Cu2InGaTe4 (space group I-42m), +1.5% biaxial strain in the (001) plane, other dimensions held by hybrid DFT (HSE06) => calculated electronic band gap 0.71 eV; vs experiment: Cu2InGaTe4 (alloy, I-42d): band gap 1.27 eV (film, optical absorption)